Computed values

compound	space group	system	method	result	observed
KPbVO4	Cmcm	no spin	r²SCAN+U	mean atomic volume 16.8 Å³ per atom	-
Rb2PoI6	I4/m, No. 87	-	a fit to the RPA's screening (on r²SCAN's bands)	screening parameter 1.10 Å⁻¹	-
CsCdAs	P63/mmc, No. 194	-	r²SCAN+rVV10	formation enthalpy -0.53 eV/atom	-
NaCoCrF6	R3, No. 146	-	DFT-PBE	formation enthalpy -2.37 eV/atom	-
Ba2SrV2O8	R-3m, No. 166	-	DFT-PBE	calculated minimum direct energy gap 3.84 eV	-
KCr3O8	C2/m, No. 12	-	hybrid DFT (HSE06)	calculated band-gap energy 3.04 eV	-
Cs5GdS4	I-4	-	DFT-PBE	formation enthalpy -1.32 eV/atom	-
CaIn2As2	R-3m	-	r²SCAN+rVV10	mean atomic volume 26.5 Å³ per atom	-
Cu3Mg5O8	Pccm, No. 49	-	DFT (r2SCAN)	formation enthalpy -2.10 eV/atom	-
CoB2O3F2	Cmc21, No. 36	-	r²SCAN+rVV10	formation enthalpy -2.46 eV/atom	-
TlSnSbSe3	P63, No. 173	-	DFT (r2SCAN)	mean atomic volume 32.0 Å³ per atom	-
KAgS	P-6m2, No. 187	-	HSEsol	magnetic moment 0.00 Bohr magnetons per atom	-
TlTi2F7	I4/mmm, No. 139	-	DFT (r2SCAN)	mean atomic volume 13.4 Å³ per atom	-
Li2Fe3VO8	Imm2, No. 44	-	hybrid DFT (HSE06)	calculated minimum direct energy gap 3.20 eV; ρ 4.21 g/cm³; energy above the convex hull of competing phases 64 meV/atom	-
NaSmB4O8	P21212, No. 18	-	r²SCAN+rVV10	ρ 3.75 g/cm³; energy above the convex hull of competing phases 48 meV/atom	-
RbAuI2	C2/c, No. 15	-	r²SCAN+rVV10	mean atomic volume 41.6 Å³ per atom	-
BaBiO2F	Pmma	-	r²SCANh	formation enthalpy -2.47 eV/atom	-
NaMnP	P4/nmm, No. 129	-	DFT-PBE	formation enthalpy -0.49 eV/atom	-
cubic Laves phase TaCo2	-	-	DFT (r2SCAN)	shear modulus G 101 GPa; modulus of elasticity 264 GPa	-
Cr2SbAsO6	R3	-	hybrid DFT (HSE06)	calculated minimum direct energy gap 4.27 eV	-
K2NiI6	P4/mnc, No. 128	gap: HSE06, wavelength: 589, thickness: 500	r²SCAN+rVV10	calculated Kane energy at the minimum direct band gap 0.02 eV	-
CsAgHgSe2	Cmme	-	r²SCAN+rVV10	magnetic moment 0.00 Bohr magnetons per atom	-
AsSeI	P21/c, No. 14	-	r²SCAN+rVV10	mean atomic volume 30.1 Å³ per atom	volume = 30.09 Å³/atom (diffraction)
LiCoMnO4	Imma, No. 74	element: Li	PBE+U	average binding energy of the Li atoms 4.69 eV/atom; average open-circuit voltage (OCV) for full lithium removal 4.69 V; volume change upon lithium uptake relative to the lithium-free structure 1.3 %	-
α-NaFeO2	R-3m	-	hybrid DFT (HSE06)	calculated band-gap energy 3.42 eV	-
Ba3HgTa2O9	P-3c1, No. 165	-	r²SCANh	calculated band-gap energy 4.53 eV	-
Hg2SnF6	C2/m, No. 12	-	DFT (r2SCAN)	calculated band-gap energy 3.21 eV	-
Ni2ZrSb	P63/mmc, No. 194	-	DFT-PBE	mean atomic volume 16.1 Å³ per atom	-
BaPbHgF6	P-6, No. 174	-	r²SCAN, harmonic	lowest zone-center optical phonon frequency from r2SCAN (imaginary modes shown as negative) 18 cm-1; highest q = 0 phonon frequency from the analytic part of the r2SCAN dynamical matrix 378 cm-1; minimum r2SCAN phonon frequency at cell-doubling zone-boundary points (negative if imaginary) 11 cm-1; largest-magnitude imaginary frequency in the r2SCAN phonon spectrum (shown as negative, 0 if none) 0 cm-1; maximum phonon frequency (r2SCAN) 383 cm-1; ⟨ωph⟩ (r2SCAN) 170 cm-1	-
VF4	P21/c	bands: r2scan	DFT (r2SCAN)	frontier d bandwidth Wd 0.91 eV; t_max (frontier d bands) 0.111 eV; dimension of the network formed by the dominant hoppings tij 2; variation in orbital energy among the frontier d orbitals 0.00 eV	-
YO(OH) (yttrium oxyhydroxide)	Pmn21, No. 31	-	hybrid DFT (HSE06)	mean atomic volume 11.6 Å³ per atom	-
Bi2MgSe4	R-3m, No. 166	gap: HSE06, wavelength: 589, thickness: 500	r²SCAN+rVV10 with independent particles and HSE06's gap, at 589 nm	589 nm refractive index 4.36; birefringence (λ = 589 nm) 0.245	-